Calculated properties

We ran PBE on Zn2HfO4 in Fd-3m and found that its lattice parameter a is 8.771 Å.
We ran r²SCAN+rVV10 on P substituting for S (site 2 of 4) in NbW2SnS8 in P-6m2 (1 in 24) and found that its lattice parameter a is 3.317 Å, its length of lattice vector c is 24.61 Å, its mean distance between the dopant and its 3 nearest neighbours is 2.449 Å and its relative variation of the volume per atom is 0.178 %.
We ran PBEsol on As₈B₅Sc₃ in Pm, no. 6 and found that its lattice parameter a is 5.648 Å, its b is 3.335 Å and its length of lattice vector c is 14.11 Å.
When a Sn substitutional on Al (11-fold site) in Al₃Cu₂ in P3̄m1, no. 164 (16.7% Sn) is calculated with PBE, the lattice parameter a is 4.175 Å, the length of lattice vector c is 5.365 Å, the mean distance between the dopant and its 11 nearest neighbours is 2.949 Å and the relative variation of the volume per atom is 7.521 %.
When an O substitutional on C in CSi₃ in P3m1, no. 156 (1 in 9) is calculated with PBE, the lattice parameter a is 3.400 Å, the length of lattice vector c is 5.884 Å, the mean distance between the dopant and its 4 nearest neighbours is 2.173 Å and the relative variation of the volume per atom is -0.210 %.
We ran r2SCAN on a C substitutional on N (next to 6 Zr) in ordered Hf₀.₂₅Zr₀.₇₅N in Pm3̄m, no. 221 (1 in 32) and found that its lattice parameter a is 4.573 Å, its mean distance between the dopant and its 6 nearest neighbours is 2.261 Å and its relative variation of the volume per atom is 0.293 %.
We ran PBE+D3(BJ) on an As substitutional on S (site 5 of 6) in Hf₃S₆Se₂Zr in Cm, no. 8 (1 in 12) and found that its lattice parameter a is 24.24 Å, its b is 3.638 Å, its length of lattice vector c is 6.258 Å, its mean distance between the dopant and its 3 nearest neighbours is 2.699 Å and its relative variation of the volume per atom is -0.495 %.
When MnP (Pnma) is measured, a = 5.916 Å (orthorhombic, distorted NiAs type (Pbnm setting), single crystal, Pbnm setting, on the paper's own axes) and the density is 5.71 g/cm³. When orthorhombic MnP in Pnma is calculated with PBE, the lattice parameter a is 5.186 Å, the b is 3.153 Å, the length of lattice vector c is 5.842 Å, the volumetric mass density is 5.975 g/cm3, the mean nearest-neighbor separation is 2.262 Å and the separation of the closest pair of atoms is 2.262 Å.
We ran PBE on N substituting for C (next to 3 Nb and 3 Ti) in Ti3NbAl2C2 in P3m1 (1 in 8) and found that its lattice parameter a is 3.064 Å, its length of lattice vector c is 13.83 Å, its mean distance between the dopant and its 6 nearest neighbours is 2.138 Å and its relative variation of the volume per atom is -0.567 %.
When TiNbCo4 in F-43m is calculated with LDA, the lattice parameter a is 6.543 Å.
We ran PBEsol on ordered In₀.₂₅Al₀.₇₅As in Cm, no. 8 and found that its lattice parameter a is 13.55 Å, its b is 4.087 Å, its length of lattice vector c is 7.076 Å and its β (conventional cell) is 100.0 deg.
We ran PBEsol on Si2GeSn in P3m1 and found that its lattice parameter a is 4.061 Å and its length of lattice vector c is 6.723 Å.
In the lab, PtSi (Pnma) shows a = 5.595, b = 3.603, c = 5.932 Å (diffraction, on the paper's own axes) and a density of 12.4 g/cm³ (orthorhombic, 298 K). When orthorhombic platinum monosilicide in Pnma, no. 62 is calculated with PBEsol, the lattice parameter a is 5.582 Å, the b is 3.607 Å, the length of lattice vector c is 5.940 Å, the volumetric mass density is 12.39 g/cm3, the mean nearest-neighbor separation is 2.426 Å and the separation of the closest pair of atoms is 2.426 Å.
When a Ni substitutional on Mn in AlB2-type manganese diboride in P6/mmm, no. 191 (1 in 8) is calculated with PBE, the lattice parameter a is 3.001 Å, the length of lattice vector c is 2.949 Å, the mean distance between the dopant and its 12 nearest neighbours is 2.273 Å and the relative variation of the volume per atom is 0.004 %.
We ran r2SCAN on P substituting for S (next to 2 Cd and 2 Zn) in Cd2ZnS3 in Imm2 (1 in 15) and found that its lattice parameter a is 4.029 Å, its b is 11.98 Å, its length of lattice vector c is 5.800 Å, its mean distance between the dopant and its 4 nearest neighbours is 2.459 Å and its relative variation of the volume per atom is 0.235 %.
In experiments on CdSO4 (Pmn21), a = 6.558, b = 4.698, c = 4.719 Å (diffraction, on the paper's own axes). We ran PBE on α-cadmium(II) sulfate and found that its lattice parameter a is 6.571 Å, its b is 4.870 Å and its length of lattice vector c is 4.898 Å.